LAK predicts that BiTeCl (P63mc) (on the r2SCAN+rVV10 structure) has a calculated least direct gap of 1.69 eV. In the lab, BiTeCl (P63mc) shows a band gap of 0.7 eV (polar hexagonal layered, optical spectroscopy).
PBE0 gives triclinic Nb2Tl4S11 (P-1) a calculated least direct gap of 2.81 eV.
an optimally tuned hybrid predicts that Si-I (with r2SCAN cell and atomic positions) has a calculated least direct gap of 3.25 eV. Experiment gives it a smallest direct gap of 3.4 eV (diamond, approximate).
B3LYP gives orthorhombic GaDy4SbS9 (Aea2) (remark: 4f levels left out) a calculated least direct gap of 3.59 eV. As measured, GaDy4SbS9 (Aea2) has a band gap of 2.58 eV (orthorhombic).
r2SCANh predicts that inverse perovskite BaLiF3 has a calculated least direct gap of 8.43 eV. Measurements on BaLiF3 (Pm-3m) find an optical gap of 10.08 eV (single crystal, VUV absorption edge).
G0W0 from HSE06 gives forsterite (Mg2SiO4) (with r2SCAN cell and atomic positions) a calculated least direct gap of 8.81 eV. In experiments on Mg2SiO4 (Pnma), the band gap is 8.8 eV (forsterite, olivine, approximate).
HSE06 gives matlockite-type BaClF (P4/nmm) a calculated least direct gap of 6.84 eV.
BEEF-vdW predicts that orthorhombic CaCl2 (Pnnm) has a calculated least direct gap of 5.52 eV. In the lab, CaCl2 (Pnnm) shows a band gap of 10.5 eV (single crystal, XPS and quantum yield).
r2SCAN gives orthorhombic AgIO3 (Pca2_1) a calculated least direct gap of 2.76 eV. Experiment gives it a band gap of 3.4 eV (approximate value).
CAM-B3LYP gives orthorhombic Bi2Sr2O5 (Pnma) (with r2SCAN cell and atomic positions) a calculated least direct gap of 6.07 eV.
G0W0 from r2SCAN, plus r2SCAN's shift by spin-orbit coupling predicts that rhombohedral CsGeI3 (after r2SCAN+rVV10 structural relaxation) has a calculated least direct gap of 1.33 eV. Measurements on it find a band gap of 1.63 eV.
HISS predicts that rock salt PbTe (Fm-3m) (after r2SCAN+rVV10 structural relaxation) has a calculated least direct gap of 1.26 eV. In experiments on it, the smallest direct gap is 0.32 eV (rocksalt, 300 K, direct).